DFT results

G0W0@r2SCAN run on BaAc2Th2O8 (R-3m), start: r²SCAN finished: minimum direct band gap Eg (G0W0 on r2SCAN) = 4.91 eV, Eg,dir − Eg (G0W0 on r2SCAN) = 0.18 eV
G0W0@r2SCAN run on spinel HgAl2S4 finished: minimum direct band gap Eg (G0W0 on r2SCAN) = 2.74 eV, Eg,dir − Eg (G0W0 on r2SCAN) = 0.00 eV
G0W0@r2SCAN run on Li3SCl (P63mc), start: r²SCAN finished: minimum direct band gap Eg (G0W0 on r2SCAN) = 6.35 eV, Eg,dir − Eg (G0W0 on r2SCAN) = 0.00 eV
G0W0@r2SCAN run on Li2CO3 (C2221), start: r²SCAN finished: minimum direct band gap Eg (G0W0 on r2SCAN) = 9.86 eV, Eg,dir − Eg (G0W0 on r2SCAN) = 0.45 eV [experiment: Li2CO3 (C2/c): optical gap = 7.5 eV (roughly, between 7.1 and 7.6 eV by the onset's assumed shape, at 295 K, by reflection electron energy loss spectroscopy)]
G0W0@r2SCAN run on BaSrOI2 (Ima2), start: r²SCAN finished: minimum direct band gap Eg (G0W0 on r2SCAN) = 5.19 eV, Eg,dir − Eg (G0W0 on r2SCAN) = 0.25 eV
G0W0@r2SCAN run on double perovskite Ba2MgWO6 (Fm-3m), start: r²SCAN finished: minimum direct band gap Eg (G0W0 on r2SCAN) = 4.83 eV, Eg,dir − Eg (G0W0 on r2SCAN) = 0.06 eV
G0W0@r2SCAN run on rhombohedral perovskite CsGeBr3, start: r²SCAN finished: minimum direct band gap Eg (G0W0 on r2SCAN) = 2.20 eV, Eg,dir − Eg (G0W0 on r2SCAN) = 0.00 eV
G0W0@r2SCAN run on Rb2AgAuBr6 (I4/mmm), start: r²SCAN finished: minimum direct band gap Eg (G0W0 on r2SCAN) = 0.66 eV, Eg,dir − Eg (G0W0 on r2SCAN) = 0.10 eV